When Al2CuN4P [Pmn21] is calculated with DFT (r2SCAN), the r2SCAN high-frequency relative permittivity is 4.94.
When GaC2H6TeBr [P1] is calculated with DFT (r2SCAN), the r2SCAN high-frequency relative permittivity is 4.07.
We ran DFT (r2SCAN) on Be3TeSe2 [I-4m2] and found that its r2SCAN high-frequency relative permittivity is 6.08.
We ran DFT (r2SCAN) on AlP [Fd-3] and found that its r2SCAN high-frequency relative permittivity is 4.73. As measured, AlP (zinc-blende, F-43m) has an electronic permittivity of 7.5.
When Sc2Te3 [R-3m] is calculated with DFT (r2SCAN), the r2SCAN high-frequency relative permittivity is 10.62.
We ran DFT (r2SCAN) on orthorhombic GeS and found that its r2SCAN high-frequency relative permittivity is 11.43. Measurements on it find an electronic permittivity of 14.8 (along c).
When BN4PZn2 [I-4] is calculated with DFT (r2SCAN), the r2SCAN high-frequency relative permittivity is 5.14.
When Ag5Br6Li [P3m1] is calculated with DFT (r2SCAN), the r2SCAN high-frequency relative permittivity is 3.88.